| Compound | Space group | Case | Functional | Remark | Result | measured |
|---|---|---|---|---|---|---|
| Ir₂Hg₅ | #12 | at the lattice parameters of Ir₂Ag₅ | r2SCAN | - | mean nearest-neighbour (NN) spacing 2.756 Å; average distance from the Hg site to its 12 nearest neighbors 2.870 Å | - |
| CaRu2Zn2B | P4/mmm | - | HSE06 | - | DOS within ~0.2 eV of EF 0.389 states/eV per atom; GH 52.79 GPa; Young's modulus E in the Hill approximation 137.4 GPa; c11 300.6 GPa; c12 46.50 GPa; c13 51.94 GPa | - |
| TaAuCo | #194 | - | PBEsol | without LO-TO splitting | highest Γ-point phonon frequency 220 cm⁻¹ | - |
| ordered Ba₀.₅Sr₀.₅SO₃ | #148 | - | HISS | - | me* 1.53 m_e | - |
| Bi₂Ge₂O₇ | #12 | at 12 GPa | r2SCAN | - | volume per atom 12 Å³/atom | - |
| Na₂SrPbBr₆ | #146 | - | WC | - | volume per atom 33 Å³/atom | - |
| ordered K₂NaAs₀.₅Sb₀.₅ | #187 | - | HSE06 | - | volume per atom 35 Å³/atom | - |
| Cd2V2O7 | C2/m | - | LDA | doubtful: it includes the strain energy of another functional's geometry | enthalpy of formation -2.2 eV/atom | - |
| AlS | #194 | at the lattice parameters of GaS | PET-OMat-S+D3(BJ) (machine-learned potential) | - | frequency of the lowest Γ-point optical mode (negative values denote imaginary frequencies) 37.78 cm⁻¹ | - |
| SrMn₂P₂ | #164 | at the lattice parameters of CaMn₂P₂ | PBEsol | - | mean nearest-neighbour (NN) spacing 2.322 Å; average distance from the Sr site to its 6 nearest neighbors 2.897 Å | - |
| RhScAl2S6 | R-3 | - | PET-OMat-S (machine-learned potential) | - | ΘD (elastic) 456.0 K | - |
| ordered In₀.₅Al₀.₅Pb | #123 | - | WC | - | DOS within ~0.2 eV of EF 0.455 states/eV per atom; ⟨vF⟩ 10.00 10⁵ m/s | - |
| Ba₃GeO | #74 | - | MACE-MPA-0 (machine-learned potential) | - | enthalpy of formation -1.3 eV/atom | - |
| HfZr2PtS8 | C2/m | - | SevenNet-0 (machine-learned potential) | - | bulk modulus B 35 GPa | - |
| TiW2RuN4 | P-3m1 | - | SevenNet-0 (machine-learned potential) | - | frequency of the lowest Γ-point optical mode (negative values denote imaginary frequencies) -91.08 cm⁻¹ | - |
| Al₃NbO₇ | #63 | - | HSE06 | - | volume per atom 12 Å³/atom | - |
| ordered In₀.₇₅Ga₀.₂₅P₀.₇₅As₀.₂₅ | #38 | - | r²SCANh | - | theoretical minimum direct band gap 1.332 eV | - |
| La₂ZnNiO₆ | #148 | - | DD-r²SCANH | - | theoretical band gap Eg 2.3 eV | - |
| MgSiO₃ | #12 | - | PBEsol | - | volume per atom 10 Å³/atom | MgSiO3 (Pbca): volume = 10.42 Å³/atom (diffraction) |
| MgB₂Se₂S₂ | #8 | - | r2SCAN | - | static k value 10 | - |
| HfSiC₂ | #156 | +1% axial strain along [0001] at fixed cross-section | r2SCAN | - | total energy per atom referenced to zero strain 1.039 meV/atom; uniaxial tensile stress (negative in compression) 2.631 GPa | - |
| InAl₅N₆ | #146 | - | PET-OMAD-S (machine-learned potential) | - | c44 90.93 GPa; VRH Poisson's ratio 0.269; Vickers hardness (empirical model) 15.22 GPa; longitudinal wave velocity of the polycrystalline aggregate 8.793 km/s; aggregate shear-wave velocity VS 4.946 km/s; ΘD (elastic) 732.1 K | - |
| Rb₂LaBiS₄ | #10 | - | HSE06 | - | theoretical band gap Eg 2.7 eV | - |
| half-Heusler LaPdBi | - | - | MS-B86bl | - | volume per atom 27 Å³/atom | - |
| LuAlO₃ | #74 | - | r²SCAN+D3(BJ)-ATM | - | volume per atom 10 Å³/atom | - |
| MgSe | #129 | - | rev-vdW-DF2 | - | volume per atom 24 Å³/atom | - |
| Sb₂AsS₂ | #12 | at 3 GPa | r2SCAN | doubtful: the gap is so narrow that the bands may be crossed or inverted | theoretical minimum direct band gap 0.317 eV | - |
| M'-GdTaO₄ | - | sheared by +1.5% between the [010] and [100] axes | PET-OMat-S (machine-learned potential) | without LO-TO splitting | highest Γ-point phonon frequency 780 cm⁻¹ | - |
| LuInSe2 | R-3m | - | PBEsol | - | c13 29.40 GPa; c33 86.36 GPa; c44 29.38 GPa; VRH Poisson's ratio 0.251; longitudinal wave velocity of the polycrystalline aggregate 3.353 km/s; aggregate shear-wave velocity VS 1.934 km/s | - |
| TiReS₃Se | #156 | - | SevenNet-0 (machine-learned potential) | doubtful: it includes the strain energy of another functional's geometry | enthalpy of formation -0.7 eV/atom | - |
| ordered NaInTe₀.₅Se₁.₅ | #5 | - | SCAN+rVV10 | - | harmonic mean of the directional hole effective masses 0.514 m_e | - |
| La6BiO12 | R-3 | - | BEEF-vdW | - | DOS within ~0.4 eV of EF 0.912 states/eV per atom | - |